Calculated properties

Formula, Space group, System, Method, Remark, Result, experimental value
tetragonal ReNCl4, I4, -, rVV10, without LO-TO splitting, ω_max(Γ) 984 cm-1, -
hexagonal VIrCo, P6_3/mmc, under biaxial strain of -0.75% in the (0001) plane, HSE06, -, volume 12.0 Å³/atom, -
Ti3AlN4, Pm-3m, -, PBEsol, -, volume 9.1 Å³/atom, -
tetragonal TiCo2Al2, I4/mmm, -, EAM (force field), -, Hill shear modulus 34.44 GPa; polycrystalline Young's modulus (Hill) 92.64 GPa; elastic constant C11 172.6 GPa; elastic constant C12 70.17 GPa; elastic constant C13 92.53 GPa; elastic constant C33 93.63 GPa, -
CuAl2-type FeGe2, -, -, HSE06, -, magnetization M 0.72 μB per atom, -
trigonal B2Ga4As3Sb3, P3m1, -, r²SCAN, -, calculated energy gap 0.00 eV, -
brookite TiO2, Pbca, -, HSE06, -, calculated lowest direct bandgap 3.876 eV, band gap 3.2 eV (brookite)
Ga3BSb4, R3m, -, AM05, -, "near-Fermi-level density of states (DOS, window half-width ≈ 0.2 eV) 0.038 states/eV per atom", -
orthorhombic SrScAlTeSe3, Aem2, -, PBEsol, -, εs 12.6, -
Si3C, Imm2, on the lattice of Ge3C, PET-OMat-S (machine-learned potential), -, lowest ω_opt(Γ) (< 0 if imaginary) 119.0 cm-1, -
Pt2Pd2Cd, Immm, -, PET-OMat-S (machine-learned potential), -, Hill shear modulus 47.64 GPa; polycrystalline Young's modulus (Hill) 130.5 GPa; ν_VRH 0.370; isotropic aggregate VP 3.967 km s⁻¹; transverse sound velocity vt of the polycrystalline aggregate 1.804 km s⁻¹; θD from elastic constants 239.1 K, -
monoclinic BaSrCaTeO6, Cm, -, SevenNet-0 (machine-learned potential), without LO-TO splitting, ω_max(Γ) 702 cm-1, -
white tin (Sn), -, -, PET-OMAD-S (machine-learned potential), -, volume 26.8 Å³/atom, "volume 27.06 Å³/atom (298 K, diffraction)"
tetragonal Ge2Si, I-4m2, +4.5% [001]/[110] shear strain, AK13, -, calculated energy gap 0.95 eV, -
Y3CuZn3Si2, P-62m, -, PBEsol, without LO-TO splitting, ω_max(Γ) 327 cm-1, -
monoclinic Cr2CP2, C2/m, with the lattice vectors of V2CP2, rVV10, -, average nearest-neighbour interatomic distance 2.205 angstrom; average distance from the Cr site to its 3 nearest neighbors 2.042 angstrom, -
rhombohedral Mg2Co3Ga, R-3m, "+2% equibiaxial strain in (0001), other strain components zero", PBEsol, -, "near-Fermi-level density of states (DOS, window half-width ≈ 0.2 eV) 0.927 states/eV per atom; near-EF spin polarization -55.20 %; maximum site-projected spin moment 1.320 μ_B; E_strain 10.01 meV/atom; average in-plane stress (tensile positive) 5.655 GPa", -
tetragonal K2TlTaSe4, I-42m, -, r2SCAN+D3(BJ)-ATM, -, εs 11.8, -
orthorhombic YNiAg, Cmcm, with the lattice vectors of YPtAg, PBEsol, -, λep 0.284; 300 K electron mean free path 7.931 nm, -
tetragonal TaPd2Pt, P4/mmm, -, revTPSS, -, volume 15.2 Å³/atom, -
tetragonal Hf2Zr3Cu, P4/mmm, -, PET-OMat-S (machine-learned potential), -, Hill shear modulus 41.12 GPa; polycrystalline Young's modulus (Hill) 107.7 GPa; elastic constant C11 153.6 GPa; elastic constant C12 55.81 GPa; elastic constant C13 76.01 GPa; elastic constant C33 123.4 GPa, -
monoclinic InAlBSb3, Cm, -, r²SCAN, -, volume 26.9 Å³/atom, -
CdHg3STe3, Amm2, -, PBEsol, -, bulk modulus B0 45 GPa, -
rhombohedral CaInSeS, R3m, -, PET-MAD-S 1.6 (machine-learned potential), -, Hill shear modulus 27.28 GPa; polycrystalline Young's modulus (Hill) 68.88 GPa; elastic constant C11 76.32 GPa; elastic constant C12 26.95 GPa; elastic constant C13 36.21 GPa; elastic constant C33 86.50 GPa, -
tetragonal MgTeO4, I-4, -, PBEsol, -, εs 3.9, -
Mg2CdZnO4, R-3m, -, MACE-MPA-0 (machine-learned potential), -, elastic constant C44 58.37 GPa; ν_VRH 0.298; isotropic aggregate VP 6.486 km s⁻¹; transverse sound velocity vt of the polycrystalline aggregate 3.478 km s⁻¹; θD from elastic constants 524.5 K, -
Y2Ga3N5, Imm2, -, PET-MAD-S 1.6 (machine-learned potential), -, ΔEf -1.02 eV/atom, -
orthorhombic ordered Ga0.5Al0.5Sb, Pmm2, -, r²SCAN, -, isotropic aggregate VP 4.535 km s⁻¹; transverse sound velocity vt of the polycrystalline aggregate 2.631 km s⁻¹; θD from elastic constants 282.3 K, -
rhombohedral ordered Ge0.3Si0.7, R3m, -, r²SCAN, without LO-TO splitting, ω_max(Γ) 500 cm-1, "Ge0.3Si0.7 (alloy, Fd-3m): highest zone-centre phonon 499 cm⁻¹ (film, Raman)"
tetragonal Au2CdI4, I-42m, -, PBEsol, -, elastic constant C13 13.70 GPa; elastic constant C33 19.87 GPa; elastic constant C44 9.08 GPa; ν_VRH 0.326; isotropic aggregate VP 1.907 km s⁻¹; transverse sound velocity vt of the polycrystalline aggregate 0.969 km s⁻¹, -
orthorhombic Mo2SnP, Pmn2_1, -, PET-MAD-S 1.6 (machine-learned potential), -, volume 17.1 Å³/atom, -
orthorhombic ordered In1.5Ga0.5AsBi, Pmm2, with the lattice vectors of In3GaAs2Sb2, MS-PBEl, -, "near-Fermi-level density of states (DOS, window half-width ≈ 0.2 eV) 0.041 states/eV per atom", -